Computed values

zirconium diselenide (ZrSe2) (space group No. 137), under 2 GPa
functional: MS2
calculated smallest valence-to-conduction band gap at the same k-point: 0.717 eV
experiment: ZrSe2 (P-3m1) at ambient pressure: smallest direct gap 1.61 eV

InGaScAlO6 (space group No. 146), under uniaxial strain of -0.5% in the [0001] direction
functional: PBEsol
calculated smallest valence-to-conduction band gap at the same k-point: 3.097 eV